Simulation summary

Heusler AlHfNi₂ (Fm3̄m) | r²SCAN | atomic volume: 14 A^3/atom
NbKO₃ (Pm3̄m) | SCAN | atomic volume: 13 A^3/atom [measured: NbKO3 (P4mm): volume 12.98 Å³/atom (diffraction)]
Fe2P-type Pt₂Ge (P6̄2m) | PBE+D3 | atomic volume: 15 A^3/atom
AlLa (Cmcm) | vdW-DF3-opt2 | atomic volume: 26 A^3/atom
CsCl-type CsI | MS2 | atomic volume: 49 A^3/atom [measured: volume 47.62 Å³/atom (diffraction)]
alpha-Ta | OFR2 | atomic volume: 18 A^3/atom [measured: volume 18.06 Å³/atom (diffraction)]
NaAsS₂ (P2₁/c) | HSEsol | atomic volume: 23 A^3/atom [measured: volume 23.13 Å³/atom (diffraction)]
delta-Er₂S₃ | B3LYP | atomic volume: 24 A^3/atom [measured: volume 22.95 Å³/atom (diffraction)]
double perovskite NbYSr₂O₆ | r2SCANh | atomic volume: 14 A^3/atom [measured: volume 14.05 Å³/atom (293 K, diffraction)]
double perovskite NbAlSr₂O₆ | LDA | atomic volume: 11 A^3/atom
lawrencite (FeCl₂) (R3̄m) | B3LYP | atomic volume: 33 A^3/atom [measured: volume 21.91 Å³/atom (diffraction)]
NiCr2O4 (Fd-3m) | r2SCAN+D4 | atomic volume: 10 A^3/atom [measured: volume 10.24 Å³/atom (302 K, diffraction)]
cubic Laves phase Al₂Ce | r²SCAN | atomic volume: 21 A^3/atom [measured: volume 21.74 Å³/atom (diffraction)]
Nb₂CuTl₃Se₁₂ (P2₁/c) | PBEsol | atomic volume: 26 A^3/atom [measured: volume 26.09 Å³/atom (175 K, diffraction)]
AuCu3-type Pd₃La | r²SCAN | atomic volume: 19 A^3/atom [measured: volume 18.85 Å³/atom (diffraction)]
Pb₃Zr₅ (P6₃/mcm) | r2SCAN+D4 | atomic volume: 23 A^3/atom [measured: volume 23.04 Å³/atom (diffraction)]